Simulation summary

* AsF₂⁺ + H dissociation pathway of isolated AsHF₂⁺: ωB97M-V//ωB97X-D3(BJ) (remark: not checked against measurements) energy change on dissociation at 0 K 0.94 eV
* c-Si, substitutional bismuth impurity (BiSi), net spin 0 μB at charge +1 and 1 μB at charge 0: HSE06 (remark: depends on the cell's size; such barriers missed their lab check, and real ones can be far lower) classical e⁻ capture barrier (CCD curve crossing, q_initial = +1) 0.01 eV, Marcus-theory energy barrier to electron capture, initial charge +1 0.01 eV
* SiO₂ on strained Si₀.₇₅Ge₀.₂₅(001), lattice-matched in-plane to Si, Si dangling bond (backed by two Si and one Ge, a model of the Pb1 centre) near the interface, 1.0 Å into the Si0.75Ge0.25 from interface 1, total charge +1, reaction: Si-H + H in a bond of the channel → bare Si + H2: HISS + transition-state theory with a kT/h prefactor (remark: one path at one site in one model; the H2 is bound to the site; the reactants have a lower arrangement; the same calculation in HSE06 missed its lab check) log10 of the zero-point-energy-corrected forward reaction frequency in Hz (s⁻¹) at 125 °C 3.7, log10 of the zero-point-energy-corrected forward reaction frequency in Hz (s⁻¹) at 400 °C 7.7
* supported Ti_2 cluster on bare c-TaN(100) with a distorted substrate, lowest form found, unreacted with the surface: PBEsol (remark: the same calculation in r2SCAN+rVV10 missed its lab check; rests on an intact structure that is metastable against reacting with the surface; a soft, vacancy-free slab, unlike the real crystal) Eb = [n E_adatom/slab − E_cluster/slab − (n − 1) E_slab]/n 0.63 eV, single-atom removal energy, referenced to an isolated adatom on the surface 1.25 eV, energy per atom above the bulk-metal reference 0.93 eV, average binding energy per atom of the supported cluster, free-atom reference (positive = bound) 4.89 eV
* C-doped monoclinic Hf₀.₅Zr₀.₅O₂ (P21/c) with 12.5% of cation sites substituted, stress-free, one quasi-random Hf14Zr14C4O64 cell: LDA (remark: not checked against measurements) shortest edge length of the pseudo-cubic unit cell 5.084 Å, intermediate pseudo-cubic cell parameter 5.137 Å, longest edge of the pseudocubic cell 5.275 Å
* intermetallic Al₃Sc (space group Pm3̄m), isolated [111] nanowire with a diameter of 0.78 nm, made, 20 atoms per repeat, as Al15Sc5, 300 K, current along the wire: RPBE on rescaled r2SCAN geometries (remark: not checked against measurements; run without spin, though it may be magnetic) ballistic electrical conductance for a chemical potential shift of -0.2 eV 2.29 G₀, ballistic electrical conductance for a chemical potential shift of -0.1 eV 1.59 G₀, ballistic electrical conductance for a chemical potential shift of +0.1 eV 1.88 G₀, ballistic electrical conductance for a chemical potential shift of +0.2 eV 1.56 G₀
* ZrO2 (space group P42/nmc), interstitial C: r2SCAN with HSE06 band edges (remark: a lower state may be missing; such peaks were too low in GaN) luminescence band maximum for radiative capture of a hole by the defect with charge 0 2.21 eV
* appearance of Cl⁺ from gaseous V(SiH₃)Cl₃ under electron impact (co-products: V(SiH₃)Cl₂ + 2 e⁻): ωB97M-V//ωB97X-D3(BJ) (remark: not checked against measurements) thermochemical threshold at 0 K 16.32 eV
* bare (111) face of platinum, reaction HfCp2Cl2 → C10H9Cl2Hf* + H* (by C-H scission; HfCp2Cl2 = dichlorobis(cyclopentadienyl)hafnium), 1.07 nm² cell, gas at 10 Pa: transition-state theory on optB88-vdW//r2SCAN+rVV10 (remark: r2SCAN+rVV10 missed its lab check on sticking probabilities; a lower path may exist; a lower, reacted state exists; its electronic state is in doubt; with estimated vibrations) Arrhenius activation energy of the reaction from the adsorbed state at 250 °C 0.47 eV, log10(k/s⁻¹) from the adsorbed state at 250 °C 7.8, log10(k_−1/s⁻¹) for the reverse step at 250 °C 6.4, log10 of the reactive sticking coefficient at 250 °C 0.0
* β-Si₃N₄(0001), surface coverage 6.0 NH₂ nm⁻² and 6.0 NH nm⁻², reaction N-H* + Hf(NEtMe)4 → N-Hf(NEtMe)3* + HNEtMe (first ligand exchange), 1.50 nm² cell: r2SCAN+rVV10 (remark: not checked against measurements; includes a rearrangement after desorption) desorption energy E_des (gaseous product) -0.09 eV
* gas-phase reaction LaCl3(NHMe2) → LaCl3 + HNMe2: r2SCAN-D4//PBE0-D3(BJ) (remark: not checked against measurements) BDE at 298 K 129.3 kJ mol⁻¹
* breaking of the Ge-O bond in a cluster model of SiGe, GeH₂(SiH₃)-OH, on reaction with HCl in the aqueous phase, 3 further explicit waters, etchant at 1 mol/L, its parts already together, associative path: PBE0-D3(BJ)/SMD//B3LYP-D4 (remark: this method missed its lab check) ΔG(separated reactants → reactant complex) at 25 °C 5.5 kJ mol⁻¹, G(TS1) − ΣG(isolated reactants) at 25 °C (Ge–Cl bond formation and 2 H transfers) 24.1 kJ mol⁻¹, Gibbs free energy change for forming the intermediate adduct from the separated reactants at 25 °C -1.2 kJ mol⁻¹, Gibbs energy ΔG of the post-reactive complex relative to the reactants at infinite separation (25 °C) -4.4 kJ mol⁻¹
* antiparallel bilayer of PtS2 on H-MoTe2 sliding from AbA BaC to AbA CbA stacking, sites lettered from the bottom, anions in capitals, strained to a common lattice: LDA (remark: not checked against measurements) peak shear stress between the layers on leaving the AbA BaC registry 652 MPa
* gas-phase reaction Mo(N(CH3)2)4 + SiH3OH → Mo(N(CH3)2)3(OSiH3) + HN(CH3)2, second reactant: a molecular model of a lone silanol, in its smallest model; surface modeled: silica: ωB97M-V//ωB97X-D3(BJ) (remark: not checked against measurements) molar reaction enthalpy ΔrH at T = 298 K -29.6 kJ mol⁻¹, Gibbs free energy change for the reaction at 100 °C and 1 bar -37.1 kJ mol⁻¹, Gibbs free energy change for the reaction at 200 °C and 1 bar -38.9 kJ mol⁻¹, Gibbs free energy change for the reaction at 300 °C and 1 bar -40.6 kJ mol⁻¹, Gibbs free energy change for the reaction at 400 °C and 1 bar -42.2 kJ mol⁻¹
* Se-doped GaN (P63mc, 1.39% of N sites substituted, 6.1×10²⁰ cm⁻³), periodic array of neutral dopants, at the undoped r2SCAN lattice, no spin-orbit coupling: r2SCAN (remark: the same calculation in HSE06 missed its lab check) theoretical bandgap shift of the undoped host with the same number of added electrons and a uniform compensating background -0.012 eV, upward shift of the absorption onset energy (pristine host, same electron density, uniform neutralising background) 1.079 eV, electron optical effective mass (undoped host, same electron concentration, jellium background) 0.370 m_e, unscreened plasma frequency of the undoped host with the same number of electrons in a jellium background 1.51 eV
* Si cluster model Si(SiH₃)₂(OH)-H undergoing Si-H oxidation by peroxyacetic acid in water, 3 further explicit waters, etchant at 1 mol/L, multistep oxidation: ωB97M-V/SMD//B3LYP-D4 (remark: this method missed its lab check) electronic energy of the reactant complex relative to the isolated reactants -40.3 kJ mol⁻¹, ΔE‡_el (separated reactants → TS1, Si-O bond formation) 16.0 kJ mol⁻¹, first-intermediate (adduct) electronic energy relative to the free reactants 8.7 kJ mol⁻¹, second-step (2 H transfers) transition-state electronic energy relative to the reactants at infinite separation 12.2 kJ mol⁻¹, electronic energy of the second intermediate (adduct) relative to the isolated reactants -24.8 kJ mol⁻¹, electronic energy of the third transition state relative to the separated reactants (H-O forms, Si-H breaks, O-O breaks and 3 H transfers) 46.1 kJ/mol
* single Cr atom on unsupported monolayer hexagonal BN with one B vacancy at 2% equibiaxial tensile strain, where it lands, in a periodic sheet of 71 atoms: HSE06+rVV10 on r2SCAN+rVV10 geometries ε_HOMO relative to E_vac on the atom's side -6.01 eV, energy of the lowest unoccupied state referenced to the atom-side vacuum level -1.94 eV
* bare (0001) face of ruthenium, (diisopropylamino)silane adsorbed on a full inhibitor layer of butanethiol (bound by BuSH → C4H9S* + ½ H2; 5.7 per nm²), less one molecule per cell,, 1.57 nm² cell: r2SCAN+rVV10 (remark: not checked against measurements) non-dissociative adsorption energy (negative if bound) -0.54 eV
* CsCl-type MgAu, r2SCAN structure: LAK areal ballistic conductance for transport normal to the (001) plane 0.821 ×10¹⁵ S/m², areal ballistic conductance for transport normal to the (110) plane 0.852 ×10¹⁵ S/m², areal ballistic conductance for transport normal to the (111) plane 0.896 ×10¹⁵ S/m²
* reaction Ni(dmap)2* + H* → Ni(dmap)* + Hdmap* on Al/Ni-terminated NiAl(110), Hdmap: 1-dimethylamino-2-propanol, dmap: 1-dimethylamino-2-propoxide: r2SCAN+rVV10//rev-vdW-DF2 (remark: this method puts whole depositions too far uphill) reaction energy E_rxn, non-interacting separate adsorbates -0.05 eV
* amorphous InGaZnO4 of low density (5.24 g/cm³), In atom (with a share of the trapped electrons; neighbours O at 2.15, 2.23 and 2.40 Å; nearest metal Zn at 2.63 Å; 3.1 Å from the defect) at interstitial H (charge -1; as a hydroxyl; nearest metals Zn at 2.4 Å, Zn at 2.5 Å, Zn at 2.6 Å, In at 3.1 Å and Ga at 3.3 Å): r2SCAN (remark: such values missed their lab check, which had only other elements; a learned potential made the glass; metals trap two of the electrons, and in HSE06 such forms are almost never as stable as charge +1; includes a lasting rearrangement of the glass; the sign means little, as η is near 1) ¹¹⁵In nuclear quadrupole coupling constant (C_Q) -346 MHz, quadrupole asymmetry parameter η 0.95
* the gas-phase dissociative electron attachment e⁻ + SnF3(NH2) → SnF3⁻ + NH2: B2GP-PLYP-D3(BJ)//ωB97X-D3(BJ) (remark: not checked against measurements) thermochemical threshold at 0 K -1.10 eV
* Cu2HfIn (space group Fm-3m): RPBE lattice parameter along the a axis 6.4775 Å [lab value: a = 6.351 Å (single crystal, single-crystal X-ray diffraction)]
* W-for-Ti substitution in amorphous Ti₃₈B₂₅N₃₇, mean over sites: r2SCAN (remark: not checked against measurements; a learned potential made the glass; the electronic state varies in some hops; sites were chosen for an easy hop of the host's atom) energy barrier for hopping into an adjacent Ti vacancy 1.98 eV, activation energy of the vacancy hop relative to that of Ti itself (difference in barriers minus vacancy binding) 0.92 eV